DFT results

formula, space group, system, method, remark, result, experiment
WMoSTe3, P3m1, "(0001) biaxial strain, ε = -1%", rev-vdW-DF2, -, a 3.406 Å; c 13.68 Å; ρ_calc 8.390 g/cm^3; mean nearest-neighbour distance 2.630 Å; shortest Mo–neighbor distance in the first coordination shell 2.449 Å; maximum first-shell bond length around molybdenum 2.729 Å, -
ordered Mg0.5Zn0.5O, P3m1, "(0001) biaxial strain, ε = +2%", DFT (LDA), -, calculated minimum vertical band gap 1.512 eV, "Mg0.5Zn0.5O (alloy, P63mc): band gap 4.5 eV (film)"
H12CuPbN2O6, P-1, -, rev-vdW-DF2, -, magnetization M 0.05 μ_B/atom, -
MoSeTe, C2/m, -, DFT-PBE, doubtful: it includes the strain energy of another functional's geometry, relative energy E_rel (reference: Pm ordering) 7.957 meV per atom, -
Mg4In2SbAs, P4/mmm, keeping the Li4In2SbAs lattice, DFT-PBEsol, doubtful, N(E) within ~0.2 eV of EF 0.431 states/eV per atom, -
HfSnO4, P-4m2, -, DFT-PBE, -, ρ_calc 8.591 g/cm^3; mean nearest-neighbour distance 2.050 Å; a 3.594 Å; c 5.404 Å; mean bond length between the Sn site and its 4 nearest neighbours 2.061 Å, -
SbB2N3, Cmcm, -, SevenNet-0 (machine-learned potential), doubtful: it includes the strain energy of another functional's geometry, E_form -0.36 eV/atom, -
WMoS3Se, P3m1, +1.2% biaxial strain in the (0001) plane, PBE+D3(BJ), -, cell volume per atom 18.3 Å³ per atom, -
Y3CF5, P-62m, -, HSE06@PBE, -, calculated energy band gap 2.19 eV, -
ordered Hf0.5Zr0.5O2, Pmmn, +3% uniaxial strain parallel to [010], DFT-PBE, -, cell volume per atom 11.5 Å³ per atom, -
GaAlO3, R3m, -, DFT-PBEsol, -, a 3.087 Å; c 35.27 Å; ρ_calc 4.953 g/cm^3; mean nearest-neighbour distance 1.902 Å; shortest O–neighbor distance in the first coordination shell 1.783 Å; maximum first-shell bond length around oxygen 2.059 Å, -
Co3Cu3Sn2, Pmm2, -, DFT-PBE, -, N(E) within ~0.2 eV of EF 0.910 states/eV per atom; spin polarization near EF -42.45 %; maximum local spin moment 1.015 μ_B, -
YBi2, Cmce, -, r²SCAN+rVV10, doubtful: it includes the strain energy of another functional's geometry, E_form -0.68 eV/atom, -
ordered Ta0.5Nb0.5N, Imm2, -, DFT-PBEsol, -, maximum first-shell bond length around nitrogen 2.219 Å, -
GeBiSbTe4, -, sheet, MS2, -, calculated energy band gap 0.40 eV, -
LiBGeO4, I-4, "(001) biaxial strain, ε = -2.4%", DFT-PBEsol, -, E_strain 4.722 meV per atom; mean in-plane normal stress in the tension-positive convention -3.153 GPa, -
TiNbO4, P-4m2, -, SevenNet-0 (machine-learned potential), -, cell volume per atom 10.4 Å³ per atom, -
lead(II) fluoride, Fm-3m, "(001) biaxial strain, ε = -1.2%", DFT-PBEsol, -, effective mass of electrons 0.69 m_0, -
CsAgO, I4/mmm, on the lattice of RbAgO, HSE06@PBE, -, calculated minimum vertical band gap 2.795 eV, -
GaAl2BN4, Amm2, -, PBEsol+D3(BJ), doubtful: it includes the strain energy of another functional's geometry, E_form -0.42 eV/atom, -
Pr2CuS4, I4/mmm, -, DFT-PBEsol, -, a 4.347 Å; c 14.92 Å; ρ_calc 5.579 g/cm^3; mean nearest-neighbour distance 2.489 Å; shortest Pr–neighbor distance in the first coordination shell 2.734 Å; maximum first-shell bond length around praseodymium 3.154 Å, -
YNbSi4, I4/mmm, -, DFT-PBEsol, -, E_form -0.16 eV/atom, -
CoFeTiO5, Cm, -, DFT-PBEsol, -, cell volume per atom 10.0 Å³ per atom, -
ordered GaSe0.75S0.25, P3m1, -, PET-OMat-S+D3(BJ) (machine-learned potential), -, shear modulus (VRH average) 18.85 GPa; Hill Young's modulus EH 47.28 GPa; C11 95.20 GPa; C12 27.03 GPa; C13 8.95 GPa; C33 40.22 GPa, -
Mg2AuGe, F-43m, keeping the Mg2CuGe lattice, DFT-r2SCAN, -, N(E) within ~0.2 eV of EF 0.479 states/eV per atom; Fermi velocity averaged over the Fermi surface 8.170 10⁵ m/s, -
RhNiAl2, P4/mmm, -, DFT-r2SCAN, -, E_form -0.91 eV/atom, -
tin dioxide, P63/mmc, -, DFT-PBEsol, doubtful, hole conductivity effective mass (directional harmonic mean) 3.424 m_0, -
ReVS3Te, P3m1, -, PBE+D3(BJ), -, N(E) within ~0.2 eV of EF 0.722 states/eV per atom, -
Hf2Ni3Si4, Cmce, "under biaxial strain of +3% in the (001) plane, other dimensions fixed", MACE-MPA-0 (machine-learned potential), -, E_strain 26.94 meV per atom; mean in-plane normal stress in the tension-positive convention 9.812 GPa, -
dimanganese arsenide, P4/nmm, -, DFT-PBEsol, -, ρ_calc 7.760 g/cm^3; mean nearest-neighbour distance 2.408 Å; a 3.557 Å; c 6.251 Å; d_avg (Mn site to first-shell neighbours) 2.625 Å, "a = 3.769, c = 6.278 Å"
YScInN3, Imm2, -, MACE-MPA-0 (machine-learned potential), -, cell volume per atom 13.1 Å³ per atom, -
ordered Zr0.25Ti0.75O2, Immm, "(001) biaxial strain, ε = -1%", GFN1-xTB (tight binding), doubtful, effective mass of electrons 2.02 m_0, -